DFT-LDA gives PbAs2Se2Te2 (space group R-3m) (remark: doubtful: the gap is so narrow that the bands may be inverted) a hole mass (harmonic mean over directions) of 0.125 m_e. DFT (PBE) predicts that Ga5AlP6 (space group Cm, no. 8) (under +0.75% shear between [001] and [010]) has a hole mass (harmonic mean over directions) of 0.220 m_e, an energy relative to the unstrained cell of 0.201 meV/atom and a shear stress of 0.404 GPa. LAK predicts that K2Na2H4SeS3 (space group Cm) (+6.75% shear strain between [100] and [010]) has a hole mass (harmonic mean over directions) of 1.064 m_e. DFT (PBE) gives Li7NbO6 (space group R3, no. 146) (biaxially strained by -1% in the (0001) plane) a hole mass (harmonic mean over directions) of 1.201 m_e. GLLB-SC gives TiGe2O6 (space group C2, no. 5) (remark: doubtful) a hole mass (harmonic mean over directions) of 4.287 m_e. TPSS predicts that Ag2PbGeTe4 (space group Ama2, no. 40) (biaxially strained by -1.6% in the (001) plane) has a hole mass (harmonic mean over directions) of 0.194 m_e, an energy relative to the unstrained cell of 1.972 meV/atom and a mean in-plane stress, positive in tension of -0.613 GPa. DFT (PBE) gives rhombohedral LiNbO3 (space group R3c, no. 161) (+2% [11-20] uniaxial strain) (remark: doubtful) a hole mass (harmonic mean over directions) of 2.021 m_e. mBJ predicts that PbH2GeO4 (space group I-42d, no. 122) (P = 6 GPa) has a hole mass (harmonic mean over directions) of 2.186 m_e. optB88-vdW predicts that ScAlO3 (space group R32, no. 155) (-1.2% [0001] uniaxial strain) (remark: doubtful) has a hole mass (harmonic mean over directions) of 1.201 m_e. DFT-LDA gives ordered Mg0.75Cd0.25O (space group Cm, no. 8) (P = 4 GPa) a hole mass (harmonic mean over directions) of 2.142 m_e. vdW-DF-C09 gives Mg4SnSe4Te (space group R3m, no. 160) a hole mass (harmonic mean over directions) of 0.626 m_e. vdW-DF-cx predicts that NaZnCO3F (space group P-6m2) (remark: doubtful) has a hole mass (harmonic mean over directions) of 2.518 m_e. TPSS gives Ga2S2Te (space group I4_1md, no. 109) (remark: doubtful) a hole mass (harmonic mean over directions) of 1.772 m_e. PBE+D3(BJ) gives In2Ge2O7 (space group Fd-3m) a hole mass (harmonic mean over directions) of 1.766 m_e. DFT (PBE) gives AgNbWO6 (space group R3, no. 146) (remark: doubtful) a hole mass (harmonic mean over directions) of 2.144 m_e. PW91 predicts that zinc blende GaP (space group F-43m, no. 216) ([110] axis strained by +2%, remaining dimensions unchanged) has a hole mass (harmonic mean over directions) of 0.209 m_e. When unstrained GaP (F-43m) is measured, the hole mass is 0.5 m_e (298 K). DFT (PBEsol) predicts that Bi2O2Se (space group I4/mmm, no. 139) (P = 3 GPa) has a hole mass (harmonic mean over directions) of 0.477 m_e. When Bi2O2Se (I4/mmm) at ambient pressure is measured, the hole mass is 2.41 m_e (single crystal, longitudinal, ARPES). DFT (PBEsol) predicts that Mg2CdZn3O6 (space group Cm, no. 8) (-1.5% [001] uniaxial strain) (remark: doubtful: two programs disagree under PBEsol) has a hole mass (harmonic mean over directions) of 0.777 m_e. DFT (PBEsol) gives KNaTiO3 (space group C2/c, no. 15) (+3% [010] uniaxial strain) (remark: doubtful) a hole mass (harmonic mean over directions) of 2.342 m_e. DFT (PBE) gives LiPdO6Cl (space group P312, no. 149) (remark: doubtful) a hole mass (harmonic mean over directions) of 4.275 m_e. DFT-LDA predicts that Bi3InS3Se3 (space group R3m, no. 160) (biaxially strained by +2% in the (001) plane) (remark: doubtful: the gap is so narrow that the bands may be inverted) has a hole mass (harmonic mean over directions) of 0.811 m_e. DFT (PBEsol) predicts that Ga2AlP3 (space group Cc, no. 9) has a hole mass (harmonic mean over directions) of 0.319 m_e. DFT (PBEsol) predicts that Ce2CdHgO6 (space group R32) (+2.4% biaxial strain in the (11-20) plane) (remark: doubtful) has a hole mass (harmonic mean over directions) of 2.713 m_e. DFT (PBEsol) gives ordered Mg0.25Zn0.75Se (space group P3m1, no. 156) a hole mass (harmonic mean over directions) of 0.275 m_e.